GGA-PBEsol gives In2NP (R3m) a formation energy of 0.1 eV/atom.
HSE06@PBE gives cubic PbCsBr3 a calculated smallest direct gap of 2.124 eV.
r²SCAN predicts that TaNb2WO8 (P-1) (-2% uniaxial strain along [010]) has a density of states within about 0.4 eV of the Fermi level of 0.398 states/eV per atom, an energy relative to the unstrained cell of 4.723 meV/atom and a uniaxial stress, positive in tension of -6.997 GPa.
PET-OMAD-S+D3(BJ) (machine-learned potential) gives scheelite HfGeO4 (-3% biaxial strain in the (001) plane) an energy relative to the unstrained cell of 29.61 meV/atom and a mean in-plane stress, positive in tension of -16.12 GPa.
GGA-PBEsol predicts that InAlAsBi (#25) has a volume of 30 Å³/atom.
PBE+U gives Au2CoF8 (#14) a magnetic moment of 0.0 μB/atom.
LDA predicts that Al3GaN4 (P3m1) has a calculated smallest direct gap of 3.542 eV. Measurements on Al0.75Ga0.25N (alloy, wurtzite, P63mc) find a band gap of 5.25 eV (film, 300 K, deep-UV photoluminescence).
GGA-PBEsol predicts that Ga4I7 (#166) has a formation energy of -0.5 eV/atom.
vdW-DF-cx gives NaScF4 (#166) (+1.6% uniaxial strain along [0001]) a calculated smallest direct gap of 6.153 eV.
rev-vdW-DF2 gives FeVS2F2 (#25) a volume of 14 Å³/atom.
GGA-PBE gives Co2BeO3 (#44) a volume of 10 Å³/atom.
LDA predicts that Ga4TeSe2S (P3m1) (-1% uniaxial strain along [11-20]) (remark: doubtful: the gap is so narrow that the bands may be crossed or inverted) has a calculated smallest direct gap of 0.096 eV.